Crystal	Symmetry	System	Method	Remark	Result	experimental value
HfZrW2Mo2	Imm2	-	PET-OMAD-S (machine-learned potential)	-	arithmetic mean of the Voigt and Reuss shear moduli 61.05 GPa; VRH Young's modulus 166.0 GPa; isotropic Poisson ratio (VRH) 0.359; longitudinal sound speed in the polycrystalline material 4.652 km/s; isotropic aggregate V<sub>S</sub> 2.179 km/s; Debye characteristic temperature from elastic data 279.4 K	-
Nb<sub>2</sub>WO<sub>6</sub>	P4<sub>2</sub>/mnm, #136	-	PET-OMat-S (machine-learned potential)	-	mean atomic volume 12.3 Å³ per atom	-
bcc Ta	-	-	LAK	-	near-Fermi-level density of states (DOS, window half-width ≈ 0.2 eV) 1.251 states/eV per atom; mean Fermi speed 5.823 10⁵ m/s; arithmetic mean of the Voigt and Reuss shear moduli 62.97 GPa; VRH Young's modulus 170.4 GPa; elastic stiffness coefficient c<sub>11</sub> 247.8 GPa; elastic stiffness coefficient c<sub>12</sub> 166.9 GPa	shear modulus = 68.9 GPa (fiber), Young's modulus = 190 GPa, C11 = 260.9 GPa (single crystal, 298 K), C12 = 154.5 GPa (bcc, 298 K)
TiCoSi	P-62m	-0.5% biaxial strain in the (0001) plane	DFT-PBE	-	near-Fermi-level density of states (DOS, window half-width ≈ 0.2 eV) 0.719 states/eV per atom; strain energy 0.500 meV per atom; average in-plane stress (tensile positive) -1.500 GPa	-
ordered Ga<sub>0.5</sub>Al<sub>0.5</sub>N	P3m1, #156	+0.75% [0001] uniaxial strain	HSE06@PBE	-	theoretical band gap 3.76 eV	-
EuIn2As2	P63/mmc	-1% uniaxial strain along [1-100]	MACE-MPA-0 (machine-learned potential)	-	mean atomic volume 28.5 Å³ per atom	unstrained EuIn2As2 (P63/mmc): volume = 27.42 Å³/atom (90 K, diffraction)
Cd2AsCl	P3m1	-	PET-OMAD-S+D3(BJ) (machine-learned potential)	-	mean atomic volume 27.3 Å³ per atom	-
trirutile MgTa<sub>2</sub>O<sub>6</sub>	-	-	DFT-PBEsol	-	mean atomic volume 11.4 Å³ per atom	volume = 11.38 Å³/atom (diffraction)
Ti<sub>3</sub>SiO<sub>8</sub>	C2/m, #12	biaxially strained by -1% in the (001) plane	GFN1-xTB (tight binding)	-	strain energy 1.895 meV per atom; average in-plane stress (tensile positive) -3.414 GPa	-
In<sub>4</sub>GaP<sub>3</sub>As<sub>2</sub>	R3m, #160	biaxially strained by -2.4% in the (0001) plane	GFN1-xTB (tight binding)	-	strain energy 10.07 meV per atom; average in-plane stress (tensile positive) -2.625 GPa	-
MoFe<sub>2</sub>Al	I4/mmm, #139	biaxially strained by -4.5% in the (001) plane	DFT-r2SCAN	-	largest on-site spin moment 2.408 μ_B; strain energy 39.31 meV per atom; average in-plane stress (tensile positive) -7.459 GPa	-
Co3NiFe4	Im-3m	-	DFT-r2SCAN	-	net magnetization 2.29 μB per atom	-
hexagonal-diamond Ge	P6<sub>3</sub>/mmc, #194	biaxially strained by +1.2% in the (10-10) plane	PET-OMat-S (machine-learned potential)	without LO-TO splitting	highest-frequency Γ mode without LO–TO splitting 272 cm^-1	unstrained Ge (4-layer polytype, P63/mmc): highest zone-centre phonon = 299 cm⁻¹ (powder, Raman)
Mo<sub>4</sub>S<sub>2</sub>SeTe<sub>5</sub>	Pm, #6	-	DFT-PBE	doubtful: it includes the strain energy of another functional's geometry	ΔE<sub>f</sub> -0.41 eV/atom	-
Na<sub>2</sub>HCl	R-3m, #166	-	PBE+D2	without LO-TO splitting	highest-frequency Γ mode without LO–TO splitting 750 cm^-1	-
MnAu3	Cmmm	-	DFT-PBEsol	not the ground state	ρ<sub>calc</sub> 16.28 g/cm^3; mean nearest-neighbour (NN) spacing 2.824 Å; lattice parameter a 5.656 Å; lattice constant b 7.656 Å; unit-cell parameter c 3.042 Å; average of the 12 shortest interatomic distances from the Au site 2.861 Å	-
α-Mg<sub>3</sub>Sb<sub>2</sub>	-	keeping the Mg<sub>3</sub>Bi<sub>2</sub> lattice	PET-OMAD-S (machine-learned potential)	-	arithmetic mean of the Voigt and Reuss shear moduli 12.10 GPa; VRH Young's modulus 32.45 GPa; elastic stiffness coefficient c<sub>11</sub> 63.03 GPa; elastic stiffness coefficient c<sub>12</sub> 29.68 GPa; elastic stiffness coefficient c<sub>13</sub> 15.50 GPa; elastic stiffness coefficient c<sub>33</sub> 60.08 GPa	unstrained Mg3Sb2 (P-3m1): shear modulus = 15.7 GPa (resonant ultrasound spectroscopy), Young's modulus = 41 GPa (approximate value)
antifluorite Li<sub>2</sub>Te	-	+2.25% [001] uniaxial strain	rSCAN	without LO-TO splitting	highest-frequency Γ mode without LO–TO splitting 299 cm^-1	-
TiAu2	I4/mmm	-0.8% biaxial strain in the (001) plane	MACE-MPA-0 (machine-learned potential)	-	mean atomic volume 17.1 Å³ per atom	unstrained TiAu2 (I4/mmm): volume = 16.74 Å³/atom (diffraction)
Rb<sub>2</sub>PdC<sub>2</sub>	P-3m1, #164	keeping the K<sub>2</sub>PdC<sub>2</sub> lattice	DFT-PBEsol	-	harmonic mean of the directional hole effective masses 0.557 mₑ	-
SbVS<sub>4</sub>	P-6m2, #187	ferromagnetic (0001) planes stacked antiferromagnetically	PBE+D3(BJ)	-	mean atomic volume 19.2 Å³ per atom	-
monoclinic HfO<sub>2</sub>	-	biaxially strained by -1.5% in the (100) plane	PBE0	-	theoretical minimum direct band gap 6.341 eV	unstrained HfO2 (monoclinic, P21/c): smallest direct gap = 5.61 eV (powder, 300 K, diffuse reflectance)
CrTiVN<sub>3</sub>	P3m1, #156	-	PET-OMat-S (machine-learned potential)	-	incompressibility 248 GPa	-
MoB<sub>4</sub>	Immm, #71	-	DFT (LDA)	-	near-Fermi-level density of states (DOS, window half-width ≈ 0.2 eV) 0.082 states/eV per atom	-
CsCl-type CsAu	Pm-3m	at 2 GPa	B3LYP	-	theoretical band gap 1.65 eV	CsAu (CsCl type, Pm-3m) at ambient pressure: optical gap = 2.6 eV (298 K)
Ta3NbC4	Cmmm	-	DFT-r2SCAN	-	mean atomic volume 11.2 Å³ per atom	-
ordered MoS<sub>1.5</sub>Te<sub>0.5</sub>	P3m1, #156	-	PBE+D3(BJ)	-	ΔE<sub>f</sub> -0.78 eV/atom	-
W5Ta	Cmmm	-	LAK	doubtful: it includes the strain energy of another functional's geometry	ΔE<sub>f</sub> -0.02 eV/atom	-
HfZr<sub>2</sub>TiO<sub>8</sub>	C222, #21	ε = +1.6% along [001], all other strain components zero	DFT-PBEsol	-	mean nearest-neighbour (NN) spacing 2.017 Å; minimum distance from Zr to its nearest neighbors 2.046 Å; longest Zr bond length in the first coordination shell 2.165 Å	-
Ga<sub>3</sub>Al<sub>2</sub>PAs<sub>4</sub>	R3m, #160	-	TPSS	-	harmonic mean of the directional hole effective masses 0.151 mₑ	-
Mg2Cd6S3Se5	Cm	+1% biaxial strain in the (001) plane	DFT-PBE	-	effective mass of electrons 0.11 mₑ	-
CSi<sub>2</sub>	P3m1, #156	-	DFT-PBE	-	mean atomic volume 12.6 Å³ per atom	-